Computed values

crystal; space group; case; theory; remark; result; experimental value
Al2O3; P3121; -; PBEsol; -; "density 2.769 g/cm³; mean distance to the nearest neighbour 1.736 Å; lattice constant a 5.066 Å; lattice constant c 8.254 Å; mean distance from the Al site to its 3 nearest neighbours 1.765 Å"; Al2O3 (hexagonal, R-3c): density = 4 g/cm³
Al3O6Ti; No. 146; +1.5% isotropic strain within the (0001) plane; rev-vdW-DF2; -; "density of states within about 0.2 eV of the Fermi level 0.489 states/eV per atom; spin polarisation near the Fermi level 100 %; largest spin moment on one atom 0.868 μB; energy relative to the unstrained cell 6.021 meV/atom; mean in-plane stress, positive in tension 7.140 GPa"; -
Co4Fe3Ni; No. 38; -; revPBE; -; magnetic moment 1.81 μB/atom; -
Hf3O8Ti; No. 121; +2.4% uniaxial deformation along [110], cell otherwise fixed; r²SCAN; -; "hole mass (harmonic mean over directions) 1.737 m_e; energy relative to the unstrained cell 5.166 meV/atom; uniaxial stress, positive in tension 6.924 GPa"; -
α-quartz silica; No. 152; -1.5% isotropic strain within the (0001) plane; PBE; without LO-TO splitting; highest zone-center phonon 1125 cm-1; unstrained SiO2 (P3221): highest zone-centre phonon = 1157 cm⁻¹ (1.5 K, infrared reflectivity fit)
N2TiW; No. 123; -; r²SCAN; doubtful: it includes the strain energy of another functional's geometry; formation energy -0.90 eV/atom; -
B12C2Ti; No. 166; -; PBEsol; -; formation energy -0.06 eV/atom; -
hafnium disulfide (HfS2); No. 164; using the HfSe2 cell parameters; rev-vdW-DF2; -; "shear modulus (Hill average) 15.80 GPa; Young's modulus (Hill average) 34.72 GPa; elastic constant C11 109.3 GPa; elastic constant C12 11.70 GPa; elastic constant C13 -3.06 GPa"; -